TiCu2Ga (Fm-3m, #225) was studied in GAM, where its C44 equals 120.8 GPa and its ν_H equals 0.276.
When unstrained GaAs0.4P0.6 (alloy, F-43m) is measured, the band gap is 2.1 eV (300 K). Within HSE06@PBE, Ga5P3As2 (C2) (-2% biaxial strain in the (010) plane) is found to have a theoretical electronic band gap of 1.89 eV.
CsMg4N2As (P4/mmm, #123) was studied in GGA-PBEsol, where its theoretical electronic band gap equals 0.35 eV.
Within MACE-MPA-0 (machine-learned potential), Ag2CdPbSSe3 (Amm2) is found to have a bulk modulus B_0 of 41 GPa.
Experiment gives UPt2Ge2 (CaBe2Ge2 type, P4/nmm) a band gap of 0 eV (a metal, no gap). Within AM05, UPt2Ge2 (I4/mmm, #139) is found to have a theoretical electronic band gap of 0.00 eV.
Hf3WS6Se2 (C2/m) was studied in vdW-DF (remark: doubtful: it includes the strain energy of another functional's geometry), where its formation energy equals -1.35 eV per atom.
Within evGW0@r2SCAN, SNF (P-42_1c, #114) is found to have a theoretical electronic band gap of 6.17 eV.
Within HSE06+D3(BJ), Zr3Se2 (I4/mmm, #139) (at a pressure of 3 GPa) is found to have an average volume per atom of 19.5 A^3/atom.